Simulation summary

When Ga4Mn (Im-3m) is measured, the ordered moment is 0.8 μB (for Mn, at 1.5 K, by neutron powder diffraction, on a polycrystal).
Task: estimate the v2-sregTM result for Ga₄Mn [Im-3m] (under +3% shear between [110] and [001]) (remark: not the ground state).
Answer: density of states within about 0.2 eV of the Fermi energy 0.309 states/eV per atom, spin polarisation in the vicinity of the Fermi level 56.37 % and largest local magnetic moment (spin contribution) 0.894 μ_B

Q: What does LAK give for Cu₃Mg₄Pt [P4/mmm]?
A: The density of states within about 0.2 eV of the Fermi energy is 0.289 states/eV per atom.

Q: What does LDA give for Cd₄SSe₂Te [R3m]?
A: The density of states within about 0.2 eV of the Fermi energy is 0.208 states/eV per atom.

Task: estimate the HSE06 result for CN [P63mc].
Answer: density of states within about 0.2 eV of the Fermi energy 0.334 states/eV per atom and Fermi velocity averaged over the Fermi surface 6.713 10⁵ m/s

Task: estimate the WC result for Mo₃W [P2/m].
Answer: density of states within about 0.2 eV of the Fermi energy 0.594 states/eV per atom and Fermi velocity averaged over the Fermi surface 7.038 10⁵ m/s

Q: What does AM05 give for Ti2GaN [P63/mmc] (+1.6% uniaxial strain along [1-100], other dimensions held)?
A: The density of states within about 0.2 eV of the Fermi energy is 0.427 states/eV per atom.

Task: estimate the PBEsol result for Ta₈V [I4/mmm].
Answer: density of states within about 0.2 eV of the Fermi energy 1.401 states/eV per atom, Hill shear modulus 65.69 GPa, Young's modulus (Voigt–Reuss–Hill average) 178.1 GPa, c11 286.3 GPa, c12 163.9 GPa and c13 165.0 GPa

Task: estimate the r2SCAN result for Ni7Al [I4/mmm].
Answer: density of states within about 0.2 eV of the Fermi energy 1.004 states/eV per atom, spin polarisation in the vicinity of the Fermi level -60.41 % and largest local magnetic moment (spin contribution) 0.680 μ_B

Q: What does r2SCAN give for Fe₄NbV [F-43m] (remark: doubtful: the cells may be in different spin or electronic states, so their differences needn't come from the stated change)?
A: The density of states within about 0.2 eV of the Fermi energy is 0.674 states/eV per atom, the spin polarisation in the vicinity of the Fermi level is 35.25 %, the Hill shear modulus is 100.8 GPa, the Young's modulus (Voigt–Reuss–Hill average) is 252.0 GPa, the c11 is 283.7 GPa and the c12 is 109.8 GPa.

Q: What does r²SCAN+rVV10 give for CrIn [Fd-3m]?
A: The density of states within about 0.2 eV of the Fermi energy is 0.464 states/eV per atom, the Fermi velocity averaged over the Fermi surface is 6.373 10⁵ m/s and the largest local magnetic moment (spin contribution) is 3.941 μ_B.

Task: estimate the WC result for CuSnZr₆ [Pm-3].
Answer: density of states within about 0.2 eV of the Fermi energy 0.684 states/eV per atom

Q: What does HLE17 give for In₃Ni₄Y₂ [P-3m1] (keeping the Y₂Pd₄In₃ lattice)?
A: The density of states within about 0.2 eV of the Fermi energy is 0.718 states/eV per atom.